DFT results

Calculations on MgNiAu2 [P4/mmm] with r²SCAN yield a Fermi-level DOS projected onto Ni 3d orbitals (per eV per Ni atom) of 0.34 and a Fermi-level DOS projected onto Au 5d orbitals (per eV per Au atom) of 0.056.
Calculations on NiInGa2 [No. 63] with r²SCAN yield a wavelength at the reflectance minimum of 420 nm and a reflectance R(λ_dip) of 62 %.
With r²SCAN, we obtain for Sr2ZnInO5 [No. 36] a saturation magnetization of 0.095 T.
When KAuCl4 (P21/c) is measured, the volume is 27.61 Å³/atom (diffraction). Calculations on potassium chloroaurate [No. 14] with r²SCAN+rVV10 yield a volume of 27 Å3/atom.
Calculations on Rb2CaCuBr6 [No. 123] with r²SCAN+rVV10 yield a calculated band gap of 0.0 eV.
With r²SCAN, we obtain for La2AlRhO6 [No. 225] an effective mass of electrons of 0.82 m0.
With r²SCAN, we obtain for La3Mg2Al [No. 164] a distance between the nearest lanthanum and aluminum atoms of 3.36 Å and a distance between the nearest lanthanum and magnesium atoms of 3.36 Å.
With r²SCAN, we obtain for YRh2In [P4/mmm] an unscreened plasma energy of the conduction electrons of 2.72 eV, a minimum unscreened ħω_p over polarizations of 2.50 eV, a position of the lowest plasmon resonance of 12.46 eV, an interband transition threshold of 0.47 eV, a fraction of incident sunlight absorbed by an opaque specimen of 43 % and a visible transmittance T_vis at a film thickness of 10 nm of 21 %.
With r²SCAN, we obtain for MgTaRhIr [No. 216] an electronic density of states at the Fermi level N(EF) of 0.72 per eV per atom.
Calculations on TlAc2OsO8 [No. 2] with r²SCAN yield an energy above hull (E_hull) of 47 meV/atom, a cohesive energy Ec of 5.43 eV per atom, a density of 8.85 g/cm3 and a SOC-corrected formation energy of -2.092 eV per atom.
With r²SCAN, we obtain for Ca2Ag6Sn [C2/m] a CIE L* of 87, a CIELAB a* of -1, a b* of 5 and a colour coordinate C* (CIELAB) of 5.
Calculations on Mg5MnO6 [No. 12] with r²SCAN+U yield a maximum integrated spin magnetization within an atomic sphere of 4.22 μ_B.